DFT (PBEsol) gives the titanium vanadium tungsten silicide Ti2VWSi8 (C222, #21) a volume of 13.4 Å³/atom.
DFT (PBE) gives HfTi3S4O4 (Cmmm, #65) a volume of 15.1 Å³/atom.
PBE+D3(BJ) gives the tin platinum selenide SnPtSe4 (P2/m, #10) a volume of 22.5 Å³/atom.
CHGNet 0.3.0 (machine-learned potential) predicts that Sn3Ge3Se3TeS2 (Amm2, #38) (P = 1.5 GPa) (remark: doubtful: it relaxed to a cell whose proportions differ from the given one's by over 8%) has a volume of 25.2 Å³/atom.
r2SCAN meta-GGA gives the lithium strontium tantalum sulfide Li2SrTa2S7 (I4/mmm, #139) a volume of 20.3 Å³/atom.
PET-MAD-S 1.6 (machine-learned potential) predicts that Sc4AlN5 (R-3m) (-1.2% uniaxial strain along [0001]) has a volume of 10.6 Å³/atom.
PET-OMAD-S (machine-learned potential) predicts that BaPCl (Cc, #9) ((001) in-plane biaxial strain of -2%) has a volume of 29.1 Å³/atom.
PBE+D3 gives Rb2PbO3 (Cmcm) a volume of 21.1 Å³/atom. Experimentally, Rb2PbO3 (Cmc21) has a volume of 20.34 Å³/atom (diffraction).
MACE-MPA-0 (machine-learned potential) gives tungsten carbide (Fm-3m, #225) a volume of 10.2 Å³/atom. When WC (P-6m2) is measured, the volume is 10.38 Å³/atom (diffraction).
DFT-LDA gives B6N5As (P-62m, #189) a volume of 10.0 Å³/atom.
SevenNet-0 (machine-learned potential) gives InHfZr3AlN2 (P3m1, #156) a volume of 17.0 Å³/atom.
PET-OMAD-S (machine-learned potential) predicts that eta2-AlCu (uniaxially strained by +1.6% along [100]) has a volume of 13.7 Å³/atom. Measurements on unstrained AlCu (C2/m) find a volume of 14.03 Å³/atom (diffraction).
DFT-LDA gives Ga7P2As5 (R3m, #160) a volume of 21.5 Å³/atom.
DFT (PBEsol) predicts that the titanium niobium oxide TiNbO4 (Cmmm, #65) has a volume of 11.0 Å³/atom.
r2SCAN meta-GGA gives the indium aluminum antimonide In2AlSb3 (P3m1, #156) a volume of 33.2 Å³/atom.
LAK predicts that Ge2SiC (P-4m2, #115) ((100) in-plane biaxial strain of +2%) has a volume of 17.5 Å³/atom.